{"formula": "(11-20) Cd2ZnSe3 surface", "sg": "P3m1", "case": "d_slab = 8.4 Å", "xc": "PBEsol+D3", "theoretical band gap [eV]": 1.44, "expt.": "bulk Cd2ZnSe3 (alloy, P63mc): band gap = 1.99 eV (295 K, photoluminescence)"}
{"formula": "(111) Ba2OsH6 surface", "sg": "Fm-3m", "case": "d_slab = 4.6 Å", "xc": "HSE06", "theoretical band gap [eV]": 2.31}
{"formula": "GeSSe", "sg": "P21/c", "case": "sheet, 2 layers thick", "xc": "r2SCAN+D3(BJ)", "theoretical band gap [eV]": 2.28}
{"formula": "Hf2NbC3", "sg": "I4/mmm", "case": "(001) surface, 20.4 Å film", "xc": "HSE06", "theoretical band gap [eV]": 0.00}
{"formula": "HfWO5", "sg": "P1", "xc": "HSE06", "theoretical band gap [eV]": 2.12}
{"formula": "Ti2HfIr2CoGa2", "sg": "P-4m2", "xc": "HSE06", "remark": "doubtful: it relaxed to a cell whose proportions differ from the given one's by over 8%", "theoretical band gap [eV]": 0.00}
{"formula": "Mg2YPd4Al", "sg": "R-3m", "case": "(10-10) surface, 6.5 Å film", "xc": "r2SCAN", "theoretical band gap [eV]": 0.00}
{"formula": "CrMnRu2", "sg": "C2/m", "xc": "BEEF-vdW", "theoretical band gap [eV]": 0.00}
{"formula": "(101) Ca2Rh surface", "sg": "I4/mcm", "case": "d_slab = 9.2 Å", "xc": "HSE06", "theoretical band gap [eV]": 0.00}
{"formula": "(111) Ni6In2C surface", "sg": "Fm-3m", "case": "d_slab = 17.3 Å", "xc": "LDA", "theoretical band gap [eV]": 0.00}
{"formula": "(100) Ti2VO6 surface", "sg": "Pnnm", "case": "d_slab = 4.7 Å", "xc": "HSE06", "theoretical band gap [eV]": 2.18}
{"formula": "K2TlFeO4", "sg": "I-4", "xc": "evGW0@r2SCAN", "remark": "not the ground state", "theoretical band gap [eV]": 1.70}
{"formula": "Ga2SeS", "sg": "P2/m", "xc": "MS0", "theoretical band gap [eV]": 1.65}
{"formula": "Hf2FePtSb2", "sg": "I-42d", "xc": "HSE06", "theoretical band gap [eV]": 1.69}
{"formula": "Zr4NbZn5", "sg": "P4/mmm", "xc": "r2SCAN", "theoretical band gap [eV]": 0.00}
{"formula": "(100) Pb5S4Te surface", "sg": "Immm", "case": "d_slab = 8.5 Å", "xc": "N12-SX", "theoretical band gap [eV]": 1.27}